- Mn3GeC in No. 166, Pb-on-Ge substitution (Pb_Ge), 1 of 7 replaced: DFT (r2SCAN) substitutional energy 0.49 eV
- CoMnVS4 in Cm: optB88-vdW magnetic moment 0.15 μB per atom
- barium vanadium sulfide Ba2VS4 in No. 139, Fe-on-vanadium substitution (Fe_V), 1 of 5 replaced: DFT (r2SCAN) unit-cell parameter a 4.683 Å, c-axis length 15.82 Å, ⟨d_NN⟩ (dopant site, 6-fold coordination) 2.435 Å, per-atom volume change ΔV/V_0 0.551 %
- NH4At in No. 215, (110) facet, 12.3 Å slab: r2SCAN+D3(BJ) theoretical electronic band gap 2.90 eV
- Ba4In2O in I41/amd, (001) surface, 7.6 Å film: DFT (PBEsol) surface energy σ 0.47 J/m^2
- CeCuOTe in No. 129: DFT (PBEsol) unit-cell parameter a 4.033 Å, c-axis length 9.212 Å, density ρ 7.697 g/cm^3, average nearest-neighbor distance 2.479 Å, shortest nearest-neighbor distance 2.340 Å [lab value: a = 4.15 Å (single crystal, 153 K, single-crystal X-ray diffraction)]
- intermetallic CaAgAl6 in No. 123, Ge-on-Al substitution (Ge_Al) (4-fold site), 1 of 24 replaced: DFT (LDA) (remark: doubtful: it includes the strain energy of another functional's geometry) substitutional energy 0.38 eV
- intermetallic VRuCoPt in No. 47, neutral Pt on the vanadium site (Pt_V), 32-atom supercell, referenced to the pure elements: DFT (PBEsol) energy of formation 1.98 eV
- anticotunnite Li2O, Cr-on-Li substitution (Cr_Li) (3-fold site), 1 of 32 replaced: DFT (r2SCAN) total spin magnetic moment of the cell 5 μ_B, largest atomic spin magnetic moment 3.671 μ_B
- Fe2Bi3SbF16 in No. 8: DFT (PBEsol) cell volume per atom 14.4 A^3/atom
- TiNbCo2Al10 in I4/mmm: PET-OMat-S (machine-learned potential) formation energy per atom -0.41 eV/atom
- Ca3Pd2Sn3 in P-1, neutral Ca vacancy (14-fold site), 32-atom cell: DFT (PBEsol) (remark: doubtful: the average over energy may be far from the value at the Fermi level itself, and can even change the other way) density of states within about 0.4 eV of the Fermi energy 0.452 states/eV per atom